DFT results

1. cubic Ba2O6SnZr (space group Fm-3m): SevenNet-l3i5 (machine-learned potential) (remark: doubtful: the cell and its end members may not have kept one structure) energy of mixing ΔE_mix (reference states: BaZrO3 and BaSnO3, both in space group I4/mcm) -26.43 meV/atom
2. RbOsF6 (space group R-3m): HSE largest single-site spin moment (m_max) 1.727 μB
3. rhombohedral HgTe5Zn4 (space group R3m), at 1.5 GPa: PET-OMat-S (machine-learned potential) lowest Γ-point phonon frequency excluding acoustic modes (imaginary reported as negative) 20.70 cm-1
4. rutile SnO2 (space group P42/mnm), -0.75% biaxial strain in the (100) plane: rigid-ion Morse (force field) volume 11.9 A^3/atom; vs lab value: unstrained SnO2 (P42/mnm): volume = 11.92 Å³/atom (diffraction)
5. monoclinic Ag2Ga2GeO6 (space group C2/m): B3LYP Debye temperature from elastic constants 363.3 K
6. monoclinic ClLiO2 (space group C2/c): r²SCAN lowest Γ-point phonon frequency excluding acoustic modes (imaginary reported as negative) 103.8 cm-1, relative permittivity ε_r (electronic contribution, averaged over directions) 2.974, isotropically averaged refractive index n(λ → ∞) 1.724
7. tetragonal AgMgZn (space group I4mm): GGA-PBEsol elastic stiffness constant C13 61.05 GPa, elastic stiffness constant C33 101.4 GPa, elastic stiffness constant C44 60.27 GPa, intraband plasma frequency ω_p (isotropic average) 7.710 eV, in-plane Drude plasma frequency 8.132 eV, ω_p ∥ c 6.786 eV
8. WC-type niobium nitride, at 7.5 GPa: PET-OMAD-S (machine-learned potential) (remark: without LO-TO splitting) highest-frequency Γ mode without LO–TO splitting 568 cm-1